Task: estimate the HSE06 hybrid DFT result for the (100) BiHfZr surface [I4mm] (11.2 Å thin film).
Answer: calculated band gap E$_g$ 0.0 eV

Task: estimate the DFT-LDA result for the (110) surface of CrB-type HfAl [Cmcm] (12.3 Å film).
Answer: calculated band gap E$_g$ 0.0 eV

Task: estimate the HISS result for Fe5Ir [Cmmm].
Answer: calculated band gap E$_g$ 0.0 eV

Q: What does HSE06 hybrid DFT give for Sr2Au2Sn [C2/m]?
A: The calculated band gap E$_g$ is 0.0 eV.

Task: estimate the r2SCAN+SOC result for C$_4$Mo$_3$W [Pmn2$_1$].
Answer: calculated band gap E$_g$ 0.0 eV

Task: estimate the HSEsol result for the (11-20) surface of KAgF6 [R-3m] (7.7 Å film).
Answer: calculated band gap E$_g$ 3.7 eV

Q: What does DFT (PBEsol) give for the (10$\bar{1}$0) Fe$_2$Si surface [P$\bar{6}$2m] (5.6 Å thin film)?
A: The calculated band gap E$_g$ is 0.0 eV.

Task: estimate the DFT (PBEsol) result for a (100) film of Nb3W4Mo4 (about 14 Å thick (on the ordered crystal's own axes)).
Answer: calculated band gap E$_g$ 0.0 eV

Q: What does r2SCAN meta-GGA give for the (010) CuNi$_3$Sn$_3$ surface [Cm] (6.1 Å thin film)?
A: The calculated band gap E$_g$ is 0.0 eV.

Task: estimate the HISS+SOC result for AlAs$_3$Ga$_2$ [Cc].
Answer: calculated band gap E$_g$ 1.9 eV

Q: What does HSE06 hybrid DFT give for Ca$_6$Li$_2$N$_3$NaTe$_3$ [C2/m]?
A: The calculated band gap E$_g$ is 1.3 eV.

Task: estimate the DFT (PBEsol) result for the (10$\bar{1}$1) Cr$_2$Mn surface [P$\bar{3}$m1] (9.9 Å thin film).
Answer: calculated band gap E$_g$ 0.0 eV

Q: What does r2SCAN meta-GGA give for RbSSnTe$_2$ [P$\bar{1}$]?
A: The calculated band gap E$_g$ is 1.1 eV.

Task: estimate the PBEsol+DMFT result for Fe$_4$Ge$_3$Si [R3].
Answer: calculated band gap E$_g$ 0.0 eV

Q: What does HISS give for BiF$_3$ [P$\bar{3}$c1]?
A: The calculated band gap E$_g$ is 7.5 eV.

Task: estimate the EV93 result for a (100) film of SrScP (about 10 Å thick (on the ordered crystal's own axes), with Zr for the outermost Sc).
Answer: calculated band gap E$_g$ 0.0 eV

Q: What does HSE06 hybrid DFT give for the (110) Al$_2$NiRu$_2$ surface [I4mm] (8.3 Å thin film)?
A: The calculated band gap E$_g$ is 0.0 eV.

Task: estimate the rev-vdW-DF2 result for Ag$_2$I$_6$Tc [R$\bar{3}$].
Answer: calculated band gap E$_g$ 0.0 eV

In the lab, bulk PtS2 (P-3m1) shows a band gap of 0.95 eV.
Q: What does HISS+SOC give for the (001) PtS$_2$ surface [Fd$\bar{3}$m] (12.5 Å thin film)?
A: The calculated band gap E$_g$ is 1.3 eV.

Task: estimate the HSE06 hybrid DFT result for AgSr$_8$Zn [Cmmm].
Answer: calculated band gap E$_g$ 0.0 eV

Q: What does WC give for F$_3$FeNa [Pnma]?
A: The calculated band gap E$_g$ is 0.0 eV.

Task: estimate the HSE06 hybrid DFT result for the (100) HgP$_2$ surface [Pna2$_1$] (4.9 Å thin film).
Answer: calculated band gap E$_g$ 1.8 eV

When bulk FeGe (hexagonal kagome (CoSn type), P6/mmm) is measured, the band gap is 0 eV (metallic, no gap).
Q: What does HSE06 hybrid DFT give for the (10$\bar{1}$1) hexagonal FeGe surface [P6/mmm] (4.8 Å thin film)?
A: The calculated band gap E$_g$ is 0.0 eV.

Task: estimate the HSE06 hybrid DFT result for BaCu$_2$Rh [R3m].
Answer: calculated band gap E$_g$ 0.0 eV

Q: What does r2SCAN meta-GGA give for the (010) surface of Cs3IrF6 [C2/m] (9.6 Å film)?
A: The calculated band gap E$_g$ is 2.6 eV.

Task: estimate the BEEF-vdW result for C$_3$Lu$_8$N [R$\bar{3}$m].
Answer: calculated band gap E$_g$ 0.0 eV

Q: What does HSE06 hybrid DFT give for the (11-20) surface of TiCoSn [P63/mmc] (8.8 Å film)?
A: The calculated band gap E$_g$ is 0.0 eV.

Q: What does HISS give for the (001) Co$_2$Ni$_3$Pt$_4$ surface [C2/m] (12.8 Å thin film)?
A: The calculated band gap E$_g$ is 0.0 eV.

Q: What does DFT-LDA give for a thin (110)-oriented layer of Ag$_2$CuMg (approximately 11 Å thick, with Li on the outermost Ag sites)?
A: The calculated band gap E$_g$ is 0.0 eV.

Task: estimate the r2SCAN+D3(BJ)-ATM result for the (0001) surface of Mg2PdAl [P63/mmc] (8.6 Å film).
Answer: calculated band gap E$_g$ 0.0 eV

In the lab, bulk Cu3Pd (Fm-3m) shows a band gap of 0 eV (a metal, no gap).
Task: estimate the HSE06 hybrid DFT result for the (311) L12 Cu$_3$Pd surface [Pm$\bar{3}$m] (4.4 Å thin film).
Answer: calculated band gap E$_g$ 0.0 eV

As measured, ZrS2 (P-3m1) has a band gap of 1.7 eV.
Q: What does evGW0@r2SCAN give for ZrS2 [Fd-3m]?
A: The calculated band gap E$_g$ is 1.5 eV.